Ti$_{2}$PtNiGe$_{2}$ (space group R3m), +2% strain along [0001], no Poisson relaxation by DFT-r2SCAN (remark: without LO-TO splitting) -> highest optical phonon frequency at Γ 288 cm⁻¹
CsKAgSb (space group P2$_{1}$/m), -2.4% biaxial strain parallel to (001) by DFT-HSE06 (remark: without LO-TO splitting) -> highest optical phonon frequency at Γ 189 cm⁻¹
L12 VRh$_{3}$, uniaxial strain ε = +0.75% along [111] by DFT-r2SCAN (remark: without LO-TO splitting) -> highest optical phonon frequency at Γ 236 cm⁻¹
hexagonal tungsten carbide (space group P-6m2), +3% (11-20) biaxial strain, out-of-plane dimension fixed by DFT-PBEsol (remark: without LO-TO splitting) -> highest optical phonon frequency at Γ 569 cm⁻¹
Ga$_{5}$Al$_{2}$P$_{3}$Sb$_{4}$ (space group R3m), at 3 gigapascals by PET-OMAD-S+D3(BJ) (machine-learned potential) (remark: without LO-TO splitting) -> highest optical phonon frequency at Γ 455 cm⁻¹
K3CdH5 (space group I4/mcm) by DFT-r2SCAN (remark: without LO-TO splitting) -> highest optical phonon frequency at Γ 1472 cm⁻¹
InScCu$_{2}$O$_{2}$Te$_{2}$ (space group P4mm) by SevenNet-l3i5 (machine-learned potential) (remark: without LO-TO splitting) -> highest optical phonon frequency at Γ 481 cm⁻¹
ZrMoV4 (space group F-43m) by DFT-HSE06 (remark: without LO-TO splitting) -> highest optical phonon frequency at Γ 316 cm⁻¹
Lu$_{2}$InSn$_{3}$O$_{6}$ (space group C2/m) by DFT-r2SCAN (remark: without LO-TO splitting) -> highest optical phonon frequency at Γ 564 cm⁻¹
MoIrGe (space group F-43m) by DFT-PBEsol (remark: without LO-TO splitting) -> highest optical phonon frequency at Γ 232 cm⁻¹
SrNi$_{2}$As$_{2}$ (space group I4/mmm), +1.5% biaxial strain parallel to (100) by DFT-r2SCAN (remark: without LO-TO splitting) -> highest optical phonon frequency at Γ 242 cm⁻¹
MgTaN$_{2}$ (space group R-3m) by DFT-HSE06 (remark: without LO-TO splitting) -> highest optical phonon frequency at Γ 713 cm⁻¹
MgHfPtZn (space group F-43m), -1.5% biaxial strain parallel to (001) by DFT-PBEsol (remark: without LO-TO splitting) -> highest optical phonon frequency at Γ 280 cm⁻¹
Sn$_{2}$Ge$_{5}$Si (space group P3m1), uniaxial strain ε = +3% along [0001] by PET-OMat-S (machine-learned potential) (remark: without LO-TO splitting) -> highest optical phonon frequency at Γ 340 cm⁻¹
thallium fluoride (TlF) (space group P4/nmm) by r2SCAN+rVV10 (remark: without LO-TO splitting) -> highest optical phonon frequency at Γ 229 cm⁻¹
FeCo$_{2}$Ga (space group Fm-3m), +2.4% biaxial strain parallel to (001) by DFT-r2SCAN (remark: without LO-TO splitting) -> highest optical phonon frequency at Γ 257 cm⁻¹
zincblende boron phosphide, uniaxial strain ε = -0.8% along [001] by PET-MAD-S 1.6 (machine-learned potential) (remark: without LO-TO splitting) -> highest optical phonon frequency at Γ 809 cm⁻¹ [observed: unstrained BP (zinc blende, F-43m): highest zone-centre phonon 794 cm⁻¹ (300 K, Raman scattering)]
ThSi2-type yttrium disilicide by DFT-PBEsol (remark: without LO-TO splitting) -> highest optical phonon frequency at Γ 443 cm⁻¹
Sr2PdPtSb2 (space group Pc) by DFT-r2SCAN (remark: without LO-TO splitting) -> highest optical phonon frequency at Γ 193 cm⁻¹
HfCuSn (space group P63mc) by DFT-HSE06 (remark: without LO-TO splitting) -> highest optical phonon frequency at Γ 206 cm⁻¹
rubidium indium bismuth iodide Rb₂InBiI₆ (space group R3, rhombohedral), at 2 GPa by DFT-r2SCAN (remark: doubtful; without LO-TO splitting) -> highest optical phonon frequency at Γ 126 cm⁻¹
CdAlAsTe (space group R3m) by DFT-r2SCAN (remark: without LO-TO splitting) -> highest optical phonon frequency at Γ 313 cm⁻¹
CdZn2Se3 (space group P3m1), at 1.5 GPa by DFT-PBEsol (remark: without LO-TO splitting) -> highest optical phonon frequency at Γ 234 cm⁻¹
lithium gallium selenide (LiGaSe$_{2}$) (space group P-4m2) by PET-MAD-S 1.6+D3(BJ) (machine-learned potential) (remark: without LO-TO splitting) -> highest optical phonon frequency at Γ 383 cm⁻¹
TaV$_{3}$P$_{2}$ (space group I4mm) by PET-OMat-S (machine-learned potential) (remark: without LO-TO splitting) -> highest optical phonon frequency at Γ 419 cm⁻¹
Mg$_{4}$Zn$_{3}$O$_{7}$ (space group I4/mmm), -4.5% biaxial strain parallel to (001) by DFT-PBEsol (remark: without LO-TO splitting) -> highest optical phonon frequency at Γ 598 cm⁻¹
InTa3B8 (space group P6/mmm) by DFT-PBEsol (remark: without LO-TO splitting) -> highest optical phonon frequency at Γ 847 cm⁻¹
GaAlAs$_{2}$ (space group P3m1), +1.5% biaxial strain parallel to (0001) by DFT-PBEsol (remark: without LO-TO splitting) -> highest optical phonon frequency at Γ 348 cm⁻¹
ZrPd (space group Cmcm) by DFT-r2SCAN (remark: without LO-TO splitting) -> highest optical phonon frequency at Γ 185 cm⁻¹
KRbTe (space group F-43m) by WC (remark: without LO-TO splitting) -> highest optical phonon frequency at Γ 99 cm⁻¹
Zr$_{2}$In$_{2}$N (space group R-3m) by DFT-PBEsol (remark: without LO-TO splitting) -> highest optical phonon frequency at Γ 530 cm⁻¹
PdGeS$_{4}$ (space group P2/m) by vdW-DF-cx (remark: without LO-TO splitting) -> highest optical phonon frequency at Γ 351 cm⁻¹